DFT results

[evGW0@r2SCAN] Ge₃Cl₈ [F4̄3c], at p = 2 GPa: computed band gap = 6.6 eV
[r2SCAN] CrPd2Au6 [C2/m]: computed band gap = 0.0 eV
[GW (G0W0 from HSE06)] B₄P₃As [I4̄2m], -2% [001] uniaxial strain: computed band gap = 1.8 eV
[PBEsol] Mn₆S₄SeTe [Cm], +0.5% [001] uniaxial strain (remark: not the ground state): computed band gap = 0.0 eV
[r2SCAN] B₇NP₆ [R3m]: computed band gap = 1.1 eV
[r2SCAN] Zr₆IrSe₂ [P6̄2m]: computed band gap = 0.0 eV
[SCAN] Ag₂CaGe [Fm3̄m]: computed band gap = 0.0 eV
[r2SCAN+D3(BJ)-ATM] chalcopyrite silver indium telluride: computed band gap = 0.6 eV; vs expt.: band gap = 1.03 eV
[PBEsol+D3(BJ)] CdSnS [P3m1], -1.2% biaxial strain parallel to (0001): computed band gap = 0.0 eV
[TM] Sc₂FeAg [P4/mmm]: computed band gap = 0.0 eV
[evGW@r2SCAN] LaY₂Al₃O₉ [Cm]: computed band gap = 4.8 eV
[HSE06] AgAlTiSe₄ [I4̄]: computed band gap = 2.0 eV
[GW (G0W0 from PBE)] ordered Sc₀.₅Ga₀.₅N [P3m1], at p = 1.5 GPa: computed band gap = 3.1 eV
[r2SCANh] Ca2AlNbO6 [Fm-3m], on the lattice of Sr2AlNbO6: computed band gap = 4.3 eV
[PBEsol] Ag2ZnSnSe3Te [Cm]: computed band gap = 0.0 eV
[HSE06] C₉Si₇ [P3m1]: computed band gap = 0.0 eV